Computed values

compound; space group; theory; average volume per atom [A^3/atom]; experiment
NaBiF6; Fm-3m; r2SCAN; 19.4; NaBiF6 (R-3): volume 16.36 Å³/atom (diffraction)
CuLi2N; #191; r2SCAN; 10.7; -
BaPbSn2; P4/mmm; r2SCAN; 31.6; -
Cl2NSc2; #164; rev-vdW-DF2; 17.0; -
As2FeMnNa; #119; r2SCAN; 20.5; -
bismuth telluride chloride; #62; r2SCAN+rVV10; 30.7; -
caesium hydride; #194; r2SCAN+rVV10; 30.1; CsH (Fm-3m): volume 32.40 Å³/atom (diffraction)
C3Hf2Sc; #139; r2SCAN; 12.5; -